Formula & Symmetry & Case & Functional & Remark & Result & measured \\
\hline
F2HIn & No. 123 & - & DFT-PBE & - & lowest ω_opt(Γ) (< 0 if imaginary) 50.85 cm^-1; direction-averaged optical dielectric constant 2.786 & - \\
MnFeCo & P3m1 & +1.6% uniaxial strain along [11-20] & DFT-PBEsol & doubtful & lattice parameter a 2.421 Å; cell parameter along the c axis 5.940 Å; ρ 9.252 g/cm3; average distance from each atom to its closest neighbor 2.403 Å; shortest Fe–neighbor distance in the first coordination shell 2.395 Å; maximum distance from Fe to its first-shell neighbors 2.459 Å & - \\
LiSr & No. 221 & - & DFT-PBEsol & - & near-Fermi-level density of states (DOS, window half-width ≈ 0.2 eV) 1.004 states/eV per atom; mean magnitude of the group velocity on the Fermi surface 4.988 10⁵ m/s & - \\
hexagonal-diamond germanium & - & - & DFT (LDA) & doubtful: the k-mesh, or the interpolation on it, may be too coarse & lowest ω_opt(Γ) (< 0 if imaginary) 48.32 cm^-1 & - \\
ordered Mg0.5Cd0.5Te & No. 115 & - & DFT-PBEsol & - & cell volume per atom 33.6 Å^3/atom & - \\
AlIn5P6 & No. 6 & +1% biaxial strain in the (001) plane & DFT-PBE & - & cell volume per atom 25.8 Å^3/atom & - \\
TlCu7O4 & C2/m & - & MACE-MPA-0 (machine-learned potential) & - & cell volume per atom 14.9 Å^3/atom & - \\
AlMoTi2 & No. 225 & - & r²SCAN+rVV10 & - & formation energy -0.36 eV atom⁻¹ & - \\
HfN3WZr & No. 156 & - & AM05 & doubtful: it includes the strain energy of another functional's geometry & formation energy -1.40 eV atom⁻¹ & - \\
Bi2LaLi3 & No. 164 & +2% biaxial strain in the (0001) plane, other dimensions held & RPBE & - & lowest ω_opt(Γ) (< 0 if imaginary) 55.77 cm^-1 & - \\
zirconium germanate & No. 4 & - & DFT-PBEsol & - & computed band gap 3.22 eV & - \\
Cs2GeO4Pb & No. 5 & - & SevenNet-0+D3(BJ) (machine-learned potential) & - & cell volume per atom 24.0 Å^3/atom & - \\
Ga2GeSiO7 & Cm & on the lattice of In2GeSiO7 & HSE03 & - & computed direct band gap 3.241 eV & - \\
N5Sc4Y & No. 166 & -4.5% biaxial strain in the (0001) plane & PET-OMAD-S (machine-learned potential) & - & cell volume per atom 10.9 Å^3/atom & - \\
ordered W0.5Mo0.5S2 & No. 187 & +3.6% shear strain between [1-100] and [0001] & DFT (LDA) & - & computed direct band gap 1.618 eV & unstrained W0.5Mo0.5S2 (alloy, P63/mmc): smallest direct gap = 1.85 eV (photoluminescence) \\
Co3FeNi3Pt & No. 115 & +1.6% uniaxial strain along [001] & DFT-PBEsol & - & lattice parameter a 3.552 Å; cell parameter along the c axis 7.086 Å; ρ 11.21 g/cm3; average distance from each atom to its closest neighbor 2.478 Å; shortest Pt–neighbor distance in the first coordination shell 2.512 Å; maximum distance from Pt to its first-shell neighbors 2.553 Å & - \\